r²SCAN+rVV10 run on orthorhombic LaGaOS2 [Pbcm] finished: volume = 18.3 Å³ per atom
r²SCAN+rVV10 run on orthorhombic GeSi2Se6 [Ibam] finished: volume = 28.4 Å³ per atom
r²SCAN+rVV10 run on Ni2MnTe3 [P21/m] finished: volume = 22.0 Å³ per atom
r2SCAN run on monoclinic LiMgAlSe3 [P21] finished: volume = 24.3 Å³ per atom
r2SCAN run on monoclinic W15CoB16 [C2] finished: volume = 10.2 Å³ per atom
PBEsol run on Lu2Ni2Al [Immm] finished: volume = 17.1 Å³ per atom
r²SCAN+rVV10 run on beta-ZrNCl finished: volume = 17.3 Å³ per atom [expt.: volume = 17.29 Å³/atom (diffraction)]
r2SCAN run on BiMg2O4 [C2/m] finished: volume = 12.9 Å³ per atom
PBE0 run on rhombohedral Mg2MnWO6 [R3] finished: volume = 10.9 Å³ per atom
r²SCAN+U run on triclinic Sr16Cu7CoO28 [P1] finished: volume = 13.9 Å³ per atom
r2SCAN run on orthorhombic ScCoSi [Pnma] finished: volume = 14.5 Å³ per atom
HSEsol run on monoclinic Cu8Mg4Ge4Te15S [Cm] finished: volume = 27.1 Å³ per atom